Calculated properties

rock-salt PbSe (Fm-3m) was studied in r2SCAN+rVV10, where its volume equals 28.9 Å^3/atom. As measured, PbSe (Fm-3m) has a volume of 28.45 Å³/atom (120 K, diffraction).